Calculated properties

According to r2SCAN, Ni2IrSn (space group P4/mmm) has a G of 97.5 GPa, a modulus of elasticity in tension of 253 GPa, a Poisson's ratio σ of 0.30, a ρ_calc of 13 g/cc, a bulk modulus under hydrostatic loading of 209 GPa and a universal elastic anisotropy (AU) of 0.30.
At the r2SCAN level, Y6AuS5 (space group C2/m) shows a G of 50.4 GPa, a modulus of elasticity in tension of 127 GPa, a Poisson's ratio σ of 0.26, a ρ_calc of 5.60 g/cc, a bulk modulus under hydrostatic loading of 86.7 GPa and a universal elastic anisotropy (AU) of 0.98.
At the r2SCAN level, La4NiPd3 (space group Pmm2) shows a G of 17.2 GPa, a modulus of elasticity in tension of 47.7 GPa, a Poisson's ratio σ of 0.38, a ρ_calc of 7.78 g/cc, a bulk modulus under hydrostatic loading of 67.7 GPa and a universal elastic anisotropy (AU) of 0.74.
According to r2SCAN, RuIrZn (space group I4mm) has a G of 119 GPa, a modulus of elasticity in tension of 305 GPa, a Poisson's ratio σ of 0.28, a ρ_calc of 14.3 g/cc, a bulk modulus under hydrostatic loading of 229 GPa and a universal elastic anisotropy (AU) of 0.44.
According to r2SCAN, Nb3CrB7 (space group Cmcm) has a G of 216 GPa, a modulus of elasticity in tension of 517 GPa, a Poisson's ratio σ of 0.20, a ρ_calc of 6.66 g/cc, a bulk modulus under hydrostatic loading of 284 GPa and a universal elastic anisotropy (AU) of 0.02.
At the r2SCAN level, Mo2C (space group Pnnm) shows a G of 158 GPa, a modulus of elasticity in tension of 404 GPa, a Poisson's ratio σ of 0.28, a ρ_calc of 9.11 g/cc, a bulk modulus under hydrostatic loading of 307 GPa and a universal elastic anisotropy (AU) of 0.12. When Mo2C (Pbcn) is measured, the shear modulus is 139 GPa (ultrasonic pulse-echo) and the Poisson's ratio is 0.264 (ultrasonic pulse-echo). When Mo2C (phase not stated) is measured, the density is 9.18 g/cm³ (directly measured density) and the bulk modulus is 307 GPa. When Mo2C (β, hexagonal, P63/mmc) is measured, the Young's modulus is 540 GPa.
According to r2SCAN+rVV10, MnSnSe3 (space group P21/m) has a G of 17.9 GPa, a modulus of elasticity in tension of 46.2 GPa, a Poisson's ratio σ of 0.29, a ρ_calc of 5.73 g/cc, a bulk modulus under hydrostatic loading of 32.6 GPa and a universal elastic anisotropy (AU) of 3.2.
According to r2SCAN, Er2Co3Si5 (space group C2/c) has a G of 94.4 GPa, a modulus of elasticity in tension of 235 GPa, a Poisson's ratio σ of 0.24, a ρ_calc of 7.54 g/cc, a bulk modulus under hydrostatic loading of 152 GPa and a universal elastic anisotropy (AU) of 0.15.
At the r2SCAN level, BiRhTiO6 (space group P312) shows a G of 74.8 GPa, a modulus of elasticity in tension of 183 GPa, a Poisson's ratio σ of 0.22, a ρ_calc of 7.14 g/cc, a bulk modulus under hydrostatic loading of 107 GPa and a universal elastic anisotropy (AU) of 0.38.
At the r2SCAN level, Mg2ZrPd3 (space group P-3m1) shows a G of 31.5 GPa, a modulus of elasticity in tension of 86.7 GPa, a Poisson's ratio σ of 0.38, a ρ_calc of 7.53 g/cc, a bulk modulus under hydrostatic loading of 117 GPa and a universal elastic anisotropy (AU) of 1.8.
At the r2SCAN level, Zr2Ir (space group I4/mcm) shows a G of 33.5 GPa, a modulus of elasticity in tension of 93.2 GPa, a Poisson's ratio σ of 0.39, a ρ_calc of 10.2 g/cc, a bulk modulus under hydrostatic loading of 139 GPa and a universal elastic anisotropy (AU) of 2.5.
According to r2SCAN, Sr2Ni4SnSi (space group P-3m1) has a G of 33.3 GPa, a modulus of elasticity in tension of 87.0 GPa, a Poisson's ratio σ of 0.31, a ρ_calc of 5.78 g/cc, a bulk modulus under hydrostatic loading of 71.5 GPa and a universal elastic anisotropy (AU) of 2.2.
According to r2SCAN, MoNi9Al2 (space group P4/mmm) has a G of 104 GPa, a modulus of elasticity in tension of 269 GPa, a Poisson's ratio σ of 0.29, a ρ_calc of 8.42 g/cc, a bulk modulus under hydrostatic loading of 219 GPa and a universal elastic anisotropy (AU) of 1.0.
According to r2SCAN, Mg2Ir3Sn (space group Cmmm) has a G of 98.1 GPa, a modulus of elasticity in tension of 249 GPa, a Poisson's ratio σ of 0.27, a ρ_calc of 13.4 g/cc, a bulk modulus under hydrostatic loading of 180 GPa and a universal elastic anisotropy (AU) of 0.23.
According to r2SCAN, LaIr2Zn2B (space group P4/mmm) has a G of 97.8 GPa, a modulus of elasticity in tension of 242 GPa, a Poisson's ratio σ of 0.24, a ρ_calc of 11.2 g/cc, a bulk modulus under hydrostatic loading of 151 GPa and a universal elastic anisotropy (AU) of 0.45.
At the r2SCAN+rVV10 level, bulk Janus 3R-MoSeS shows a G of 37.8 GPa, a modulus of elasticity in tension of 92.1 GPa, a Poisson's ratio σ of 0.22, a ρ_calc of 5.96 g/cc, a bulk modulus under hydrostatic loading of 39.2 GPa and a universal elastic anisotropy (AU) of 4.5.